DFT results

Crystal; Space group; Case; Theory; Result; observed
WAs2Te2; R3m; -; r2SCAN+D4; bulk modulus 33 GPa; -
cubic Al4Be17Co3; P-43m, cubic; -; r2SCAN; net moment 0.00 μB per atom; -
orthorhombic Li2BC11; Pmm2, orthorhombic; -; r2SCAN; "density 2.12 g/cm³; energy above competing phases 13 meV/atom; cohesive energy 6.75 eV/atom; states at Fermi level 0.12 per eV per atom"; -
BeV4Se8; F-43m; transition: Curie; HSE06 fit to orders; "mean-field Curie temperature by the fit to orders in HSE06 886 K; Curie-Weiss temperature by the fit to orders in HSE06 886 K; magnon bandwidth by the fit to orders in HSE06 420 meV; spin-wave stiffness by the fit to orders in HSE06 219 meV Å²"; -
Na2ZnSn5; Cc; -; r2SCAN; theoretical least direct gap 0.68 eV; -
tetragonal Al2GaInS4; I422, tetragonal; -; r2SCAN; energy of formation -0.88 eV per atom; -
tetragonal PbAgLiSiS4; I-4, tetragonal; (100) facet; r2SCAN+rVV10; surface energy 0.49 J/m²; -
orthorhombic TiKSiO4F; Pna2_1, orthorhombic; -; HSE06; theoretical band gap 4.83 eV; -
rhombohedral Ga2MgGeN4; R-3, rhombohedral; -; r2SCAN; theoretical band gap 2.40 eV; -
TlScO3; R3c; (11-20) surface; r2SCAN; surface energy 1.12 J/m²; -
FeB-type titanium monosilicide; Pnma, orthorhombic; -; r2SCAN; energy of formation -0.79 eV per atom; formation enthalpy = -164.6 kJ/mol (298 K)
LiY4Mg3; Pmmm; -; r2SCAN+rVV10; "density 3.32 g/cm³; energy above competing phases 38 meV/atom; cohesive energy 3.11 eV/atom; states at Fermi level 1.27 per eV per atom"; -
orthorhombic strontium tellurite; Pbca, orthorhombic; -; r2SCAN; "shear modulus 17 GPa; Young's modulus 44 GPa"; -
orthorhombic Ga3Rh; Cmcm, orthorhombic; (011) facet; r2SCAN; work function 4.30 eV; -
cubic manganese dioxide; Pa-3, cubic; -; r2SCAN+U; volume 8.6 Å³ per atom; MnO2 (P42/mnm): volume = 9.26 Å³/atom (diffraction)
tetragonal SnRu4Sc3; P4/mmm, tetragonal; (211) facet; r2SCAN; surface energy 2.00 J/m²; -
orthorhombic Be2CdTe3; Cmc2_1, orthorhombic; (110) facet; r2SCAN+rVV10; surface energy 0.44 J/m²; -
orthorhombic oxygen difluoride; Aea2, orthorhombic; -; BSE on r2SCAN; "linear dichroism of the O K edge 18.20 Mb; depth of the O K edge's first peak under the conduction band by the Bethe-Salpeter equation 8.6 eV"; -
tetragonal Cu3Nb4ZrSc; P4/nmm, tetragonal; -; PBEsol with the coupling to phonons; Sommerfeld coefficient γ 39.38 mJ/(mol K²); -
rhombohedral ZrHfSr2N4; R-3m, rhombohedral; temperature: 300; r2SCAN; "lattice thermal conductivity in its best direction at 300 K by the Boltzmann equation in r2SCAN 5.40 W/(m K); mean lattice thermal conductivity with one isotope of each element at 300 K by the Boltzmann equation in r2SCAN 4.89 W/(m K); share of the heat-carrying phonons' scattering that is by four-phonon collisions at 300 K by the Boltzmann equation in r2SCAN 19.8 %; free path beyond which half of the heat is carried at 300 K by the Boltzmann equation in r2SCAN 6.2 nm; lattice thermal conductivity along a at 300 K by the Boltzmann equation in r2SCAN 5.40 W/(m K); lattice thermal conductivity along b at 300 K by the Boltzmann equation in r2SCAN 5.40 W/(m K)"; -
monoclinic Ni2AsO4F; Cc, monoclinic; temperature: 300; Boltzmann equation in PET-OMat, on a structure that the potential relaxed and DFT didn't; "mean width of the phonons, as a share of their frequency, at 300 K by the Boltzmann equation in a learned potential 2.21 %; share of the lattice thermal conductivity that is tunnelling between modes at 300 K by the Boltzmann equation in a learned potential 14.10 %; share of the heat-carrying phonons' scattering that is by four-phonon collisions at 300 K by the Boltzmann equation in a learned potential 5.4 %; free path beyond which half of the heat is carried at 300 K by the Boltzmann equation in a learned potential 33.1 nm"; -
BiAsO3; P21/m; -; a calculation of effective masses (r2SCAN on HSE06's structure, without spin-orbit coupling); holes' distance to the next band at their edge 0.22 eV; -
rhombohedral Pt3TeSe3; R3m, rhombohedral; spin-orbit: if heavy; the Boltzmann equation for a metal (r2SCAN, scaled by Ziman's formula, with PBEsol's spin-orbit correction); phonon-limited resistivity at 77 K by Ziman's formula in r2SCAN, with any correction for spin-orbit coupling 6.29 μΩ cm; -
trigonal AlGaGe2Si4Te2; P3m1, trigonal; -; HSE06; theoretical least direct gap 1.62 eV; -
tetragonal MoNb2Se; P4/nmm, tetragonal; -; PBEsol; bulk modulus 86 GPa; -
trigonal TiZr3Zn4N8; P3m1, trigonal; (21-30) facet; r2SCAN; surface energy 1.77 J/m²; -
orthorhombic Al7ZnSc3Ge; Pmmm, orthorhombic; -; r2SCAN; volume 16.9 Å³ per atom; -
cubic Pd8Sm3Sb4; Fm-3m, cubic; -; r2SCAN; "spin polarisation of the current, negative for the minority spin 0.00 %; lowest plasma frequency of any direction 2.28 eV; highest plasma frequency of any direction 2.28 eV; resistivity times mean free path 28.9 10⁻¹⁶ Ω m²; resistivity times mean free path, along the best axis 28.9 10⁻¹⁶ Ω m²; resistivity times mean free path, along the worst axis 28.9 10⁻¹⁶ Ω m²"; -
MgCd2Sb6; I4122; -; r2SCAN+rVV10; bulk modulus 35 GPa; -
tetragonal Cu2BaO4; I4_1/a, tetragonal; temperature: 300; r2SCAN; lattice thermal conductivity along c at 300 K by the Boltzmann equation in r2SCAN 6.78 W/(m K); -
alpha-bismuth triborate; -; temperature: 300; HSE06; "lattice thermal conductivity in its best direction at 300 K by the Boltzmann equation in HSE06 7.33 W/(m K); mean lattice thermal conductivity with one isotope of each element at 300 K by the Boltzmann equation in HSE06 4.13 W/(m K); share of the heat-carrying phonons' scattering that is by four-phonon collisions at 300 K by the Boltzmann equation in HSE06 24.7 %; free path beyond which half of the heat is carried at 300 K by the Boltzmann equation in HSE06 14.0 nm; lattice thermal conductivity along a at 300 K by the Boltzmann equation in HSE06 6.99 W/(m K); lattice thermal conductivity along b at 300 K by the Boltzmann equation in HSE06 3.39 W/(m K)"; -
CuAuGaAlTe4; I-4; -; r2SCAN; energy of formation -0.34 eV per atom; -